Simulation summary

Task: estimate the rSCAN result for NaLiZnS$_2$ (space group P3m1) (+1.5% (0001) biaxial strain).
Answer: mean atomic volume 18.5 Å³ per atom

Q: What does r2SCAN give for K2SrMnV2O8 (space group P-3m1)?
A: The mean atomic volume is 14.2 Å³ per atom.

Q: What does PBEsol give for BaAsF (space group Cmcm)?
A: The mean atomic volume is 23.2 Å³ per atom.

Task: estimate the mBEEF result for ordered Mg$_{0.4}$Cd$_{0.6}$Te (space group I$\bar{4}$m2).
Answer: mean atomic volume 34.7 Å³ per atom

Q: What does SevenNet-0 (machine-learned potential) give for CuZnF$_5$ (space group C2/m)?
A: The mean atomic volume is 12.6 Å³ per atom.

Task: estimate the rev-vdW-DF2 result for Hf$_4$ZrS$_9$Te (space group P3m1).
Answer: mean atomic volume 22.9 Å³ per atom

Q: What does PBEsol give for ordered Mg$_{0.25}$Zn$_{0.75}$Co (space group P4/mmm) (remark: doubtful: it relaxed to a cell whose proportions differ from the given one's by over 8%)?
A: The mean atomic volume is 12.0 Å³ per atom.

Task: estimate the MACE-MPA-0 (machine-learned potential) result for Ta8V (space group I4/mmm).
Answer: mean atomic volume 17.7 Å³ per atom

Task: estimate the r²SCAN+D3(BJ) result for C7H16F3NO3S (space group P-1) (at 1 GPa).
Answer: mean atomic volume 8.7 Å³ per atom
In the lab, C7H16F3NO3S (P-1) at ambient pressure shows a volume of 10.01 Å³/atom (173 K, diffraction).

Q: What does PBEsol give for PbHgSe$_2$ (space group P4/mmm)?
A: The mean atomic volume is 25.5 Å³ per atom.

Task: estimate the r2SCAN result for CrTa$_4$NbB$_6$ (space group P2/m).
Answer: mean atomic volume 11.6 Å³ per atom

Task: estimate the PET-OMat-S (machine-learned potential) result for Co5Pt2 (space group C2/m).
Answer: mean atomic volume 12.3 Å³ per atom

Task: estimate the HSE06+D3 result for CCl$_3$F (space group Pnma) (under 6 GPa pressure).
Answer: mean atomic volume 17.5 Å³ per atom

Task: estimate the r²SCAN+rVV10 result for Ti$_3$V$_3$MoCo (space group Fmm2).
Answer: mean atomic volume 14.2 Å³ per atom

Q: What does r2SCAN give for SrPbCu$_4$O$_6$ (space group C2/m) (-3% strain applied along the [100] axis)?
A: The mean atomic volume is 13.4 Å³ per atom.

Task: estimate the WC result for Li$_4$HF$_3$ (space group Pm$\bar{3}$m) (-0.75% strain applied along the [111] axis).
Answer: mean atomic volume 8.1 Å³ per atom

Q: What does HSE06 give for ZrAgSb (space group Pnma)?
A: The mean atomic volume is 21.1 Å³ per atom.

Q: What does PBEsol give for Ru$_4$CoNi$_3$ (space group Imm2) (under 5 GPa pressure)?
A: The mean atomic volume is 11.8 Å³ per atom.

Task: estimate the PBEsol result for Ca$_2$LaAuTe$_4$ (space group P2/m).
Answer: mean atomic volume 30.8 Å³ per atom

Task: estimate the PBEsol result for rhombohedral BiAlO3 (space group R3c) (+1% biaxial strain in the (11-20) plane).
Answer: mean atomic volume 11.2 Å³ per atom

Task: estimate the BEEF-vdW result for TiVNiSi$_3$ (space group Amm2).
Answer: mean atomic volume 13.0 Å³ per atom

Task: estimate the r2SCAN result for W$_3$Si$_2$ (space group P4/mbm) (+2% (001) biaxial strain).
Answer: mean atomic volume 14.5 Å³ per atom

Q: What does r2SCAN give for CoCu$_5$ (space group Cmmm) (under 5 GPa pressure)?
A: The mean atomic volume is 11.2 Å³ per atom.

Task: estimate the PBEsol result for BaLaCuS2Te (space group Cmcm).
Answer: mean atomic volume 28.6 Å³ per atom

Task: estimate the PET-MAD-S 1.6 (machine-learned potential) result for Ag$_5$Sn (space group Amm2).
Answer: mean atomic volume 18.5 Å³ per atom

Task: estimate the PBEsol result for Hg$_2$GeSe$_4$ (space group I$\bar{4}$2m).
Answer: mean atomic volume 27.7 Å³ per atom
Measurements on Hg2GeSe4 (I-4) find a volume of 25.87 Å³/atom (150 K, diffraction).

Task: estimate the PBEsol result for P$_2$Ir$_2$O$_7$ (space group Fd$\bar{3}$m).
Answer: mean atomic volume 10.4 Å³ per atom

Task: estimate the rVV10 result for W$_2$N$_3$Br$_3$ (space group Pm).
Answer: mean atomic volume 19.5 Å³ per atom

Q: What does r2SCAN give for Sc$_2$NiGa (space group P4/mmm)?
A: The mean atomic volume is 17.2 Å³ per atom.

Q: What does PBEsol give for B19 TiPt (space group Pmma)?
A: The mean atomic volume is 15.1 Å³ per atom.
When TiPt (Pm-3m) is measured, the volume is 16.26 Å³/atom (diffraction).

Q: What does revTPSS give for rock-salt CdO (+2% (001) biaxial strain)?
A: The mean atomic volume is 13.5 Å³ per atom.
As measured, unstrained CdO (Fm-3m) has a volume of 12.94 Å³/atom (diffraction).

Q: What does PBEsol give for Zr$_3$PbC (space group Cmcm) (+1.6% (010) biaxial strain)?
A: The mean atomic volume is 19.2 Å³ per atom.